Calculated properties

Ba2AuCu (space group Fm-3m, cubic) by PET-OMAD-S (machine-learned potential) => lowest Γ-point phonon frequency excluding acoustic modes (imaginary reported as negative) 54.71 1/cm
trilithium tantalate (Li3TaO4) (space group I-43m, cubic) by HSE => calculated maximum bandgap in the neighbourhood of the Fermi energy 5.691 eV, calculated occupied-unoccupied gap 5.691 eV; vs experiment: Li3TaO4 (alloy, Fm-3m): band gap 4.65 eV
HfZrAg (space group I4mm), (110) surface, 6.8 Å film by r²SCAN => vacuum work function 3.75 eV
AuCoS2 (space group R-3m), Rh substituting for Co, 1 in 7 by PBEsol+DMFT => maximum dynamically screened moment of a d shell in the paramagnetic state 0.042 μB, largest instantaneous d-shell moment m_inst 1.263 μB